PBE predicts that Co5AgCu2 (space group Pm) (-0.8% biaxial strain in the (100) plane) has a unit cell dimension a of 5.146 angstrom, a lattice parameter b of 4.118 angstrom, a unit cell dimension c of 5.159 angstrom, a theoretical density of 9.185 g cm⁻³, a mean NN distance of 2.473 angstrom and a distance from silver to the closest atom in its first coordination shell of 2.556 angstrom.

r²SCAN predicts that GeSiO4 (space group P21) (at 4 GPa) has a unit cell dimension a of 4.645 angstrom, a lattice parameter b of 8.003 angstrom, a unit cell dimension c of 4.931 angstrom, a theoretical density of 3.370 g cm⁻³, a mean NN distance of 1.627 angstrom and a distance from silicon to the closest atom in its first coordination shell of 1.595 angstrom.

PBEsol gives MgZnO2 (space group C2/m) (-2.4% uniaxial strain along [100]) a unit cell dimension a of 9.713 angstrom, a lattice parameter b of 3.014 angstrom, a unit cell dimension c of 8.501 angstrom, a theoretical density of 5.361 g cm⁻³, a mean NN distance of 2.100 angstrom and a distance from oxygen to the closest atom in its first coordination shell of 2.093 angstrom.

PBE predicts that NbPtSe2Te2 (space group P2/m) (remark: doubtful) has a unit cell dimension a of 6.585 angstrom.

PBEsol gives antiperovskite Ca3PbO (space group Pm-3m) a unit cell dimension a of 4.804 angstrom, a theoretical density of 5.144 g cm⁻³ and a mean NN distance of 2.601 angstrom. Experiment gives it a = 4.847 Å (antiperovskite).

PBEsol predicts that Sr2RuSnO6 (space group I4/m) (at 10 GPa) has a unit cell dimension a of 5.467 angstrom, a unit cell dimension c of 7.999 angstrom, a theoretical density of 6.821 g cm⁻³, a mean NN distance of 2.071 angstrom, a distance from oxygen to the closest atom in its first coordination shell of 1.958 angstrom and a longest O bond length in the first coordination shell of 2.036 angstrom.

PBE gives HfZr2CN2 (space group C2) a unit cell dimension a of 5.647 angstrom, a lattice parameter b of 9.798 angstrom, a unit cell dimension c of 5.650 angstrom, a theoretical density of 9.026 g cm⁻³, a mean NN distance of 2.283 angstrom and a β angle of the conventional unit cell of 109.3 °.

PBE gives SrFe2AuGe (space group P4/nmm) a unit cell dimension a of 5.633 angstrom and a unit cell dimension c of 6.063 angstrom.

PBEsol gives SnGeSi2O8 (space group Pmmm) (+1.6% uniaxial strain along [010]) a unit cell dimension a of 2.853 angstrom, a lattice parameter b of 6.364 angstrom, a unit cell dimension c of 6.289 angstrom, a theoretical density of 5.460 g cm⁻³, a mean NN distance of 1.847 angstrom and a distance from oxygen to the closest atom in its first coordination shell of 1.809 angstrom.

PBE predicts that Nb4FeSi (space group P4/mcc) has a unit cell dimension a of 6.165 angstrom, a unit cell dimension c of 5.094 angstrom, a theoretical density of 7.816 g cm⁻³ and a mean NN distance of 2.573 angstrom.

r²SCAN+rVV10 predicts that ZrHf2SSe5 (space group P3m1) has a unit cell dimension a of 3.744 angstrom, a unit cell dimension c of 18.43 angstrom, a theoretical density of 6.494 g cm⁻³, a mean NN distance of 2.648 angstrom, a distance from selenium to the closest atom in its first coordination shell of 2.667 angstrom and a longest Se bond length in the first coordination shell of 2.682 angstrom.

LDA predicts that NbSn2 (space group Fddd) has a unit cell dimension a of 5.601 angstrom, a lattice parameter b of 9.732 angstrom, a unit cell dimension c of 18.90 angstrom, a theoretical density of 8.518 g cm⁻³, a mean NN distance of 2.849 angstrom and a distance from niobium to the closest atom in its first coordination shell of 2.808 angstrom. In experiments on it, a = 5.626, b = 9.874, c = 19.116 Å (diffraction, on the paper's own axes) and the density is 8.08 g/cm³.